MoTeS4 in P2/m, +2% biaxial strain in the (100) plane by PBEsol+SOC => net spin moment 0.32 Bohr magnetons per atom
B2 MnNi in Pm3̄m, ε_[110] = -1.6%, uniaxial by r2SCAN+SOC => net spin moment 2.38 Bohr magnetons per atom
YCu in P63/mmc, on the lattice of YPt by DFT-HSE06 => net spin moment 0.24 Bohr magnetons per atom
Mn3InC in Pm-3m by DFT-PBEsol => net spin moment 0.85 Bohr magnetons per atom
CrSbF₆ in R3̄ by PBEsol+SOC => net spin moment 0.37 Bohr magnetons per atom
FeCo2Ga in Fm-3m, +2.4% biaxial strain in the (001) plane, other dimensions held by mBEEF => net spin moment 1.27 Bohr magnetons per atom; vs experiment: unstrained FeCo2Ga (Fm-3m): saturation moment per atom 1.26 μB
Pb₂FeLiO₆ in R3 by DFT (LDA) => net spin moment 0.12 Bohr magnetons per atom
Cu2Sb-type MnAlGe in P4/nmm, +2% biaxial strain in the (110) plane by r2SCAN+rVV10 => net spin moment 0.81 Bohr magnetons per atom; vs experiment: unstrained MnAlGe (Cu2Sb type, P4/nmm): saturation moment per atom 0.567 μB
AlIrPt₂Co₂ in P4mm by DFT-PBEsol => net spin moment 0.57 Bohr magnetons per atom
CrNb₃C₄ in Pm3̄m, (001) biaxial strain, ε = -1% by DFT-r2SCAN => net spin moment 0.29 Bohr magnetons per atom
V₃S₅Se in P3m1 by rVV10+SOC => net spin moment 0.28 Bohr magnetons per atom
TiAgCu in I4mm by DFT-PBEsol => net spin moment 0.11 Bohr magnetons per atom